First-principles data

| compound | symmetry | functional | average volume per atom [Å^3/atom] | experiment |
|---|---|---|---|---|
| TlSr₅Zn₁₂O₁₈ (thallium strontium zinc oxide) | Pm | HSE | 12 | - |
| RbTlSn₂O₃ (rubidium thallium tin oxide) | P2₁3 | r²SCAN | 23 | - |
| Si2P3H | Cmc21 | r²SCAN | 18 | - |
| Ca12Te4O25 | P1 | r²SCAN | 14 | - |
| HgSnAs₂ (mercury tin arsenide) | P-4m2 | r²SCAN+rVV10 | 28 | - |
| ScZn2 | P6/mmm | r²SCAN | 17 | - |
| Sn₄Os₃O₁₄ (tin osmium oxide) | Pnnm | r²SCAN | 12 | - |
| NdZnAsO | P4/nmm | r²SCAN | 18 | - |
| ZnSiO₃ ilmenite | - | HSE06+D3 | 9 | ZnSiO3 (C2/c): volume = 11.05 Å³/atom (diffraction) |
| LiLa2SbO6 | P21/c | r²SCAN | 13 | volume = 12.81 Å³/atom (diffraction) |
| Pb₂Al₆SnSi₆O₂₄ | P3 | r²SCAN | 15 | - |
| K₆Bi₂O (potassium bismuth oxide) | Amm2 | r²SCAN+rVV10 | 34 | - |
| HfZr2Si2 | P4/mbm | r²SCAN | 18 | - |
| K₅DyO₄ (potassium dysprosium oxide) | Pmmn | HSE | 22 | - |
| TlCuCd₂S₄ (thallium copper cadmium sulfide) | Pmn2₁ | r²SCAN+rVV10 | 23 | - |
| Bi₂Be₂SiO₇ | P-42₁m | r²SCAN+rVV10 | 11 | - |
| ReB2-type MnB₂ | P6₃/mmc | r²SCAN | 8 | MnB2 (P6/mmm): volume = 7.93 Å³/atom (diffraction) |
| CaY₃ZnInSe₈ | Pmc2₁ | r²SCAN+rVV10 | 28 | - |
| TlAlS₂ (thallium aluminum sulfide) | C2/c | r²SCAN+rVV10 | 25 | - |
| Ta5Sn2C4 | R-3m | r²SCAN | 14 | - |
| FeRh₂Zn intermetallic | I4/mmm | r²SCAN | 13 | - |
| Sc₂S₃ (scandium sulfide) | Fddd | r²SCAN | 21 | - |
| AgZnInTe₃ (silver zinc indium telluride) | Cm | r²SCAN+rVV10 | 32 | - |
| ordered Mg₀.₇₅Cd₀.₂₅VF₄ | Imm2 | r²SCAN+U | 12 | - |